First-principles data

LAK predicts that Hf2VN3 in P-3m1 has a density of states within about 0.4 eV of the Fermi energy of 0.438 states/eV per atom.

vdW-DF-cx gives HfAg3 in P63/mmc a density of states within about 0.4 eV of the Fermi energy of 0.930 states/eV per atom.

PBE gives Cs2CuInBr6 in I4/mmm (+0.75% biaxial strain in the (110) plane) a strain-induced change in total energy of 0.262 meV per atom and a mean in-plane stress σ<sub>∥</sub> (positive = tensile) of 0.205 GPa.

PBEsol gives WC-type MoN in P-6m2, no. 187 (+0.8% biaxial strain in the (0001) plane) a volume per atom of 10.0 Å3/atom. Experimentally, unstrained MoN (P63mc) has a volume of 10.01 Å³/atom (diffraction).

PBEsol gives HfZrPb<sub>2</sub>O<sub>6</sub> in Fm-3m, no. 225 an average electron effective mass of 0.27 m_0.

PBE0@PBE predicts that β-Sn<sub>3</sub>N<sub>4</sub> has a calculated minimum direct band gap of 1.937 eV. Experimentally, Sn3N4 (γ, spinel, Fd-3m) has a band gap of 1.55 eV.

PET-OMat-S (machine-learned potential) predicts that Ni<sub>4</sub>Fe<sub>3</sub>Mn<sub>3</sub> in P4/mmm, no. 123 has a G<sub>VRH</sub> of 84.07 GPa, a modulus of elasticity (Hill average) of 200.4 GPa, a c<sub>11</sub> of 245.8 GPa, a c<sub>12</sub> of -28.99 GPa, a c<sub>13</sub> of 89.96 GPa and a c<sub>33</sub> of 206.3 GPa.

r²SCAN+rVV10 predicts that Sn<sub>2</sub>Sb<sub>2</sub>Te<sub>5</sub> in R3m, no. 160 (-1% biaxial strain in the (0001) plane) has a strain-induced change in total energy of 1.321 meV per atom and a mean in-plane stress σ<sub>∥</sub> (positive = tensile) of -0.665 GPa.

r²SCAN predicts that Pb2BiNbO6 in Amm2 (remark: doubtful) has a directionally averaged hole effective mass (harmonic mean) of 0.853 m_0.

PBEsol predicts that GaInO<sub>3</sub> in R32, no. 155 (-2% biaxial strain in the (0001) plane) has a cell length a of 5.178 Å, a cell parameter along the c axis of 14.19 Å, a ρ of 7.033 g cm⁻³, a mean distance to the closest neighbouring atom of 2.015 Å, a shortest In–X distance (X in the first shell) of 2.072 Å and a longest In bond length in the first coordination shell of 2.253 Å.

PBE predicts that As1 Br1 Hg2 in R-3m has a formation energy per atom of -0.06 eV/atom.

revTPSS gives Ca<sub>2</sub>PBr in P-6m2, no. 187 a volume per atom of 31.8 Å3/atom.

optB86b-vdW+U predicts that 2H-InCuO<sub>2</sub> has a calculated E<sub>g</sub> of 0.50 eV.

PBEsol gives C40 NbSi<sub>2</sub> in P6<sub>2</sub>22, no. 180 a density of states within about 0.2 eV of the Fermi energy of 0.380 states/eV per atom.

MACE-MPA-0 (machine-learned potential) predicts that Pb<sub>2</sub>SSe in R-3m, no. 166 (+4.5% shear strain between [1-100] and [0001]) (remark: without LO-TO splitting) has a highest-frequency Γ mode without LO–TO splitting of 189 cm⁻¹.

r²SCAN+rVV10 predicts that NbZrSr<sub>2</sub>O<sub>6</sub> in P4/mmm, no. 123 has a formation energy per atom of -3.36 eV/atom.